Calculated properties

* Fe6Ga2B (space group P-62m): PBEsol+DMFT at 600 K with a fixed double counting smaller of the magnetic-ion shares of the valence and conduction band edge states in DMFT, taken as 0 when no gap exists or a wide band sets it 0.00 %, mean persistent Fe moment (DMFT) 1.58 μ_B
* La3Pd4Zn4 (space group Immm): r2SCAN meta-GGA mass per unit volume 8.14 g/cm3, energy above the convex hull of competing phases -10 meV atom⁻¹, cohesive energy 3.82 eV per atom, N(EF) 0.49 per eV per atom
* Zr5Bi (space group R32): r2SCAN meta-GGA incompressibility 98 GPa
* RbAlBr6 (space group P1): G₀W₀@r2SCAN calculated minimum direct gap minus fundamental gap from G0W0, excluding exciton binding 0.05 eV
* monoclinic dilithium carbonate: r2SCAN meta-GGA total magnetic moment per atom 0.0 μ_B/atom
* La3Ni2O7 (space group Cmcm): r2SCAN meta-GGA incompressibility 155 GPa [observed: bulk modulus 143.6 GPa (bilayer Ruddlesden-Popper (2222), single crystal, high-pressure single-crystal XRD)]
* VMn (space group Pm-3m), double counting: fixed, bands: pbesol, kelvin: 600: PBEsol+DMFT at 600 K with a fixed double counting, paramagnetic gap in the paramagnetic DMFT spectral function 0.0 eV, mass renormalisation factor within DMFT 1.33, electronic specific heat coefficient γ per formula unit from dynamical mean-field theory 2.6 mJ/(mol K²), long-time μ_loc (DMFT) 0.17 μ_B, largest unscreened (instantaneous) local moment along one axis within DMFT 1.98 μ_B
* GeVF5 (space group C2/c): r2SCAN+U mass per unit volume 3.68 g/cm3, energy above the convex hull of competing phases 35 meV atom⁻¹